DFT results

Task: estimate the r2SCAN+rVV10 result for Ca3Y3AgTe8 (space group R-3m).
Answer: average volume per atom 32 Å^3/atom

Task: estimate the r2SCAN+rVV10 result for monoclinic CaCuCrTe₃ (space group P2₁/m).
Answer: average volume per atom 25 Å^3/atom

Task: estimate the r2SCAN result for CoRh2Pt6 (space group Fmmm).
Answer: average volume per atom 15 Å^3/atom

Q: What does r2SCAN give for hexagonal Laves phase ScRu₂?
A: The average volume per atom is 16 Å^3/atom.

Task: estimate the r2SCAN+rVV10 result for hexagonal AlPo (space group P6₃/mmc).
Answer: average volume per atom 34 Å^3/atom

Q: What does r2SCAN give for orthorhombic Sc₃IrGa₂AlGe₂ (space group Amm2)?
A: The average volume per atom is 17 Å^3/atom.

Task: estimate the r2SCAN result for tetragonal Na₂HI (space group P4/nmm).
Answer: average volume per atom 24 Å^3/atom

Q: What does r2SCAN+U give for orthorhombic KVF₄ (space group Pna2₁)?
A: The average volume per atom is 15 Å^3/atom.

Q: What does r2SCAN+U give for BaSrMo2O6 (space group I4/mmm)?
A: The average volume per atom is 13 Å^3/atom.

Task: estimate the r2SCAN+U result for monoclinic Pu₂Cl₃F₂ (space group C2/m).
Answer: average volume per atom 24 Å^3/atom

Task: estimate the r2SCAN result for tetragonal Ca₃Mg₂Al (space group P4/mmm).
Answer: average volume per atom 29 Å^3/atom

Task: estimate the r2SCAN result for triclinic NaHSe₂ (space group P1).
Answer: average volume per atom 23 Å^3/atom

Q: What does r2SCAN give for orthorhombic La₂ZnGe₆ (space group Cmce)?
A: The average volume per atom is 22 Å^3/atom.

Task: estimate the r2SCAN result for orthorhombic Y₃Mg₂Ag₃ (space group Immm).
Answer: average volume per atom 24 Å^3/atom

Q: What does r2SCAN give for monoclinic Y₃Zr₂NbN₆ (space group C2/m)?
A: The average volume per atom is 13 Å^3/atom.

Task: estimate the r2SCAN result for orthorhombic Sc₅MgAg₆ (space group Immm).
Answer: average volume per atom 20 Å^3/atom

Q: What does r2SCAN+rVV10 give for monoclinic La₄GeAsS₂ (space group P2/m)?
A: The average volume per atom is 28 Å^3/atom.

Task: estimate the r2SCAN result for MnNiRh3 (space group Pnma).
Answer: average volume per atom 13 Å^3/atom

Q: What does r2SCAN+rVV10 give for SiP2Se6 (space group R3)?
A: The average volume per atom is 24 Å^3/atom.

Task: estimate the r2SCAN result for orthorhombic Hf₁₁Co₄Al₉ (space group Cmmm).
Answer: average volume per atom 17 Å^3/atom

Q: What does r2SCAN give for rhombohedral CoPd₂Cu (space group R3m)?
A: The average volume per atom is 13 Å^3/atom.

Task: estimate the r2SCAN result for orthorhombic Nb₂O₂(SO₄)₃ (space group Pna2₁).
Answer: average volume per atom 14 Å^3/atom
In experiments on it, the volume is 13.31 Å³/atom (153 K, diffraction).

Q: What does r2SCAN give for hexagonal VCrCo₆ (space group P-6m2)?
A: The average volume per atom is 11 Å^3/atom.

Q: What does r2SCAN+rVV10 give for monoclinic C₁₄H₁₈Cl₂N₂ (space group C2)?
A: The average volume per atom is 9 Å^3/atom.
In experiments on it, the volume is 9.82 Å³/atom (100 K, diffraction).